With PBE+D3(BJ), we obtain for fcc indium metal a ħω_p (directional average) of 10.54 eV and a direction-averaged resistivity scaling figure of merit (ρ<sub>0λ</sub>) of 6.985 10⁻¹⁶ Ω m². Measurements on In (I4/mmm) find a plasma energy of 10.9 eV (unrestricted Drude plus two-Lorentz fit). With LDA, we obtain for CuPt (P4/mmm) a ħω_p (directional average) of 6.979 eV, an in-plane Drude plasma frequency of 7.196 eV, a ħω_p,c of 6.522 eV, a direction-averaged resistivity scaling figure of merit (ρ<sub>0λ</sub>) of 6.447 10⁻¹⁶ Ω m², an in-plane ρ<sub>0</sub> × λ (⊥ c) of 5.779 10⁻¹⁶ Ω m² and an out-of-plane (c-axis) ρλ product of 8.385 10⁻¹⁶ Ω m². With PBE, we obtain for L10 PdAu (P4/mmm) a ħω_p (directional average) of 6.186 eV, an in-plane Drude plasma frequency of 6.364 eV, a ħω_p,c of 5.815 eV, a direction-averaged resistivity scaling figure of merit (ρ<sub>0λ</sub>) of 9.769 10⁻¹⁶ Ω m², an in-plane ρ<sub>0</sub> × λ (⊥ c) of 8.739 10⁻¹⁶ Ω m² and an out-of-plane (c-axis) ρλ product of 12.78 10⁻¹⁶ Ω m². With PBEsol, we obtain for Pt (Fm-3m) a ħω_p (directional average) of 8.882 eV and a direction-averaged resistivity scaling figure of merit (ρ<sub>0λ</sub>) of 3.453 10⁻¹⁶ Ω m². Measurements on it find a plasma energy of 5.15 eV (Drude fit by eye to infrared optical constants). With PBE, we obtain for palladium a ħω_p (directional average) of 7.013 eV and a direction-averaged resistivity scaling figure of merit (ρ<sub>0λ</sub>) of 4.339 10⁻¹⁶ Ω m². Experimentally, it has a plasma energy of 6.5 eV (crystalline, Drude fit). With LDA, we obtain for elemental silver a ħω_p (directional average) of 8.956 eV and a direction-averaged resistivity scaling figure of merit (ρ<sub>0λ</sub>) of 8.660 10⁻¹⁶ Ω m². Experimentally, it has a plasma energy of 9.2 eV (optical constants). Calculations on AlIn<sub>3</sub> (Pm-3m) with PBEsol yield a ħω_p (directional average) of 11.06 eV and a direction-averaged resistivity scaling figure of merit (ρ<sub>0λ</sub>) of 6.296 10⁻¹⁶ Ω m². With optB88-vdW, we obtain for Na (Im-3m) a ħω_p (directional average) of 6.270 eV and a direction-averaged resistivity scaling figure of merit (ρ<sub>0λ</sub>) of 13.75 10⁻¹⁶ Ω m². In the lab, Na (Im-3m) shows a plasma energy of 5.71 eV (bcc, optical).